{"compound": "scheelite-type yttrium arsenate", "method": "DFT (LDA)", "V/N [Å³ per atom]": 11, "lab value": "YAsO4 (I41/amd): volume 12.40 Å³/atom (diffraction)"}
{"compound": "Cs2MgI4", "space_group": "I4/mmm", "method": "r²SCAN+D3(BJ)-ATM", "V/N [Å³ per atom]": 46}
{"compound": "orthorhombic TiSn3O8", "space_group": "Immm", "method": "HSE12s", "V/N [Å³ per atom]": 11}
{"compound": "orthorhombic Sc4AsP2Te", "space_group": "Cmmm", "method": "DFT-r2SCAN", "V/N [Å³ per atom]": 21}